* B6 Mg2 Mn1 (space group C2/m), (001) slab, film thickness 12.3 Å: PBEsol work function 3.70 eV
* W2MoSi6 (space group C222), (001) surface, 19.9 Å film: PBEsol work function 4.48 eV
* S4 V1 W1 (space group Pmmn), free-standing 2D crystal, 1 monolayer: optB88-vdW work function 5.94 eV
* Co1 Fe1 Ni1, (100) slab, t_film ≈ 12 Å, surface ∥ parent {0001}_hex: LDA work function 5.40 eV
* Ni1 Pt1 Si2 (space group Pmn21), (100) slab, film thickness 3.5 Å: PBEsol work function 5.01 eV
* O4 Ru1 V1 (space group Cmmm), (100) slab, film thickness 9.8 Å: PBE work function 5.34 eV
* YNbSe4 (space group P2/m), sheet, 2 layers: optB88-vdW work function 5.97 eV
* RhB (space group P63/mmc), (10-10) surface, 11.6 Å film: r²SCAN work function 4.39 eV
* LaSb, (001) film, about 13 Å thick, with Sc for the outermost La: PBE work function 4.52 eV
* Co1 Cu1 Ni1 (space group I4mm), (110) slab, film thickness 5.2 Å: PBE work function 4.56 eV
* Mo1 Re1 S8 W2, free-standing 2D crystal: r2SCAN+SOC work function 4.37 eV
* Ba1 Sn2 Zn2, (100) slab, with a thickness of about 7 Å: PBEsol work function 3.90 eV
* Ba2TiNbS6 (space group P-3m1), (10-10) surface, 5.8 Å film: PBE work function 3.37 eV
* MoSi2-type Zr2Pd (space group I4/mmm), (100) surface, 8.3 Å film: r²SCAN work function 3.59 eV
* B2 nickel monoaluminide, (110) slab, film thickness 16.2 Å: AM05 work function 4.58 eV; vs measured: work function 4.81 eV (CsCl structure (B2), (110) face, photoemission low-energy cutoff)
* alpha-Sr2CrO4 (space group I4/mmm), (001) surface, 19.1 Å film: PBEsol work function 2.63 eV
* L12 Fe3Ni (space group Pm-3m), (111) slab, film thickness 4.0 Å: PBE work function 4.59 eV
* TaNbN2 (space group Imm2), (010) surface, 8.6 Å film: PBE work function 4.87 eV
* hafnium ditelluride (HfTe2) (space group P-3m1), free-standing 2D crystal, number of layers: 2: r²SCAN work function 4.83 eV
* niobium arsenide (NbAs) (space group I41md), (100) slab, film thickness 3.4 Å: PBEsol work function 4.90 eV
* CoCu (space group R-3m), (11-20) surface, 7.4 Å film: PBEsol work function 4.49 eV
* Mo3 N4 Ta1 (space group P-3m1), (10-10) slab, film thickness 7.4 Å: r²SCAN work function 4.55 eV
* α-bismuth, (11-20) slab, film thickness 13.7 Å: PBE work function 4.04 eV; vs measured: Bi (rhombohedral, R-3m): work function 4.34 eV
* Nb1 S2 Se2 W1 (space group Cm), free-standing 2D crystal, number of layers: 2: PBE+D3(BJ) (remark: doubtful) work function 5.38 eV
* PtCrSb2, (10-10) film, about 7 Å thick, with P for the outermost Sb: PBEsol work function 4.95 eV
* CsCl-type MgSc, (110) slab, film thickness 10.1 Å: r2SCAN+rVV10 work function 3.88 eV
* Se1 Te1 Zr1 (space group P3m1), free-standing 2D crystal, number of layers: 2: LDA (remark: doubtful) work function 5.14 eV
* Ga1 Ti2, (10-10) slab, t ≈ 8 Å, outermost Ga atoms replaced with Tl: PBE work function 4.07 eV
* Au1 Zr2 (space group I4/mmm), (100) slab, film thickness 8.3 Å: r2SCAN+rVV10 work function 3.49 eV
* As2 Cu4 Sr1 (space group R-3m), (10-10) slab, film thickness 6.1 Å: LDA work function 3.81 eV
* lanthanum aluminum germanide (LaAlGe), (110) slab, t ≈ 8 Å, outermost Al atoms replaced with Sn: r²SCAN work function 3.66 eV
* Th3 Y1 (space group Pm-3m), (111) slab, film thickness 11.5 Å: PBEsol work function 3.69 eV